Simulation summary

| crystal | symmetry | case | lab value | theory | remark | result |
|---|---|---|---|---|---|---|
| ReWO$_4$ | - | 2D sheet | - | PBEsol | - | work function 5.14 eV |
| (11$\bar{2}$0)-oriented NiCo$_2$Si$_6$ surface | P$\bar{3}$m1, no. 164 | d$_{slab}$ = 5.6 Å | - | PBEsol | - | work function 4.90 eV |
| W$_3$SiC$_4$ | P$\bar{4}$3m, no. 215 | - | - | PBEsol | - | longitudinal speed of sound in a polycrystal 5.735 km/s; transverse speed of sound in a polycrystal 2.573 km/s; elastic Debye temperature 375.9 K |
| 1T-tin(IV) selenide | P$\bar{3}$m1, no. 164 | 2D sheet, thickness of 2 layers | - | PBE+D3(BJ) | - | mean distance to the nearest neighbour 2.730 Å; height between the outermost atoms 9.196 Å; mean spacing of the layers 6.001 Å |
| Al$_3$In$_2$As$_5$ | Cm, no. 8 | neutral In vacancy (V$_\text{In}$) (site 2 of 2), supercell size: 30 atoms, reference: pure elements | - | LAK | doubtful: it includes the strain energy of another functional's geometry | formation energy 3.49 eV |
| FeSbO4 | I41md | (110) surface, 4.7 Å film | - | PBE | - | calculated band gap 0.00 eV |
| 1T-hafnium disulphide | P$\bar{3}$m1, no. 164 | 2D sheet, thickness of 4 layers | - | PBE0@PBE | - | electron affinity 4.56 eV |
| OsRhAl2 | Fm-3m | (110) surface, 16.9 Å film | - | r2SCAN+SOC | - | calculated band gap 0.00 eV |
| SnZr$_2$GeO$_8$ | I$\bar{4}$2m, no. 121 | - | - | rigid-ion Morse (force field) | - | highest zone-centre vibration of the computed cell 884.2 cm⁻¹ |
| β-NaS | P63/mmc | neutral S vacancy, 32-atom cell | - | r2SCAN | - | largest shift of a host atom 0.314 Å |
| W$_2$Ta | Fmmm, no. 69 | -1.2% biaxial strain in the (001) plane ({110} of the parent cubic lattice) | - | PBEsol | - | density of states within about 0.4 eV of the Fermi level 0.490 states/eV per atom |
| OsCaBa$_2$O$_6$ | Fm$\bar{3}$m, no. 225 | - | - | LDA | - | density of states within about 0.4 eV of the Fermi level 0.519 states/eV per atom; spin polarisation near the Fermi level 23.55 %; largest spin moment on one atom 0.679 μB |
| Ti2NbMoN4 | P-3m1 | neutral Mo vacancy, 32-atom cell | - | LAK | - | density of states within about 0.4 eV of the Fermi level 0.601 states/eV per atom |
| 4Hb-TaSe2 | P63/mmc | - | a = 3.46, c = 25.18 Å (diffraction); TaSe2 (α): density 8.6 g/cm³ | PBE+D3(BJ) | - | lattice constant a 3.432 Å; lattice constant c 24.55 Å; density 8.985 g/cm³; mean distance to the nearest neighbour 2.595 Å; mean spacing of the layers 6.139 Å |
| (010)-oriented Ge$_2$STe surface | Cm, no. 8 | d$_{slab}$ = 12.1 Å | - | HSE06 | - | ionization energy 5.31 eV |
| (010)-oriented Al$_3$Ga$_2$P$_5$ surface | Cm, no. 8 | d$_{slab}$ = 3.9 Å | - | LDA | - | electron affinity 3.99 eV |
| In$_2$SrP$_2$ | P6$_3$/mmc, no. 194 | neutral In on the Sr site (In$_\text{Sr}$), supercell size: 30 atoms, reference: pure elements | - | LDA | doubtful: it includes the strain energy of another functional's geometry | formation energy 3.28 eV |
| InAu2Bi | P-6m2 | Ag substituting for In, 25% Ag | - | PBE | - | density of states within about 0.4 eV of the Fermi level 0.359 states/eV per atom |
| hcp yttrium | P6$_3$/mmc, no. 194 | neutral C in an interstitial position (C$_\text{i}$), supercell size: 36 atoms, reference: pure elements | - | PBEsol | - | formation energy -0.53 eV |
| GeBi$_2$Sb$_2$Te$_7$ | P$\bar{3}$m1, no. 164 | neutral Bi on the Sb site (Bi$_\text{Sb}$), 36-atom simulation cell | - | rev-vdW-DF2 | - | calculated widest gap near the Fermi level 0.269 eV; calculated gap between filled and empty levels 0.269 eV |
| (11$\bar{2}$0)-oriented BiMg surface | P$\bar{6}$m2, no. 187 | d$_{slab}$ = 5.5 Å | - | PBEsol | - | mean distance to the nearest neighbour 3.012 Å; distance between the film's outermost nuclei 3.142 Å; shortest distance between two atoms 2.989 Å |
| NiSi$_3$P$_4$ | Fmm2, no. 42 | neutral Si on the Ni site (Si$_\text{Ni}$), 32-atom supercell at +0.75% equibiaxial strain parallel to (110), pure elements as reservoirs | - | PBE | doubtful: it includes the strain energy of another functional's geometry | formation energy 3.98 eV |
| Te11Se | C2 | - | - | PBEsol | - | shortest distance between two atoms 2.700 Å |
| PbSnSTe | Cm | - | - | PBE | - | volume 30.0 Å³ per atom |
| (110)-oriented SnSi$_2$ surface | I4/mmm, no. 139 | d$_{slab}$ = 7.1 Å | - | vdW-DF-cx | - | work function 3.84 eV |
| CdIn | Cmmm | (010) surface, 18.9 Å film | - | PET-MAD-S 1.6 (machine-learned potential) | - | surface energy 0.47 J/m² |
| (101)-oriented γ-CuTi surface | P4/nmm, no. 129 | d$_{slab}$ = 13.8 Å | - | PBEsol | doubtful: it includes the strain energy of another functional's geometry | surface energy 2.39 J/m² |
| blue gold (In$_2$Au) | - | (110) facet, d$_{slab}$ = 9.2 Å | bulk In2Au (Fm-3m): band gap 0 eV (a metal, no gap) | PBEsol | - | calculated band gap 0.00 eV |
| BiSb$_3$SeTe$_5$ | Cm, no. 8 | 2D sheet, thickness of 2 layers | - | PBE+D3(BJ) | doubtful | electron affinity 4.27 eV |
| CdI2-type ferrous iodide | - | 2D sheet, thickness of 2 layers | - | rVV10 | - | mean distance to the nearest neighbour 2.851 Å; height between the outermost atoms 10.01 Å; mean spacing of the layers 6.736 Å |
| PtCuAl3 | P3m1 | Ni substituting for Cu, 1 in 6 | - | r2SCAN | doubtful: it includes the strain energy of another functional's geometry | substitution energy -1.07 eV |
| RuAl (ruthenium monoaluminide) | - | slab cut parallel to the (110) plane, slab thickness of about 8 Å | - | PBEsol | - | work function 4.78 eV |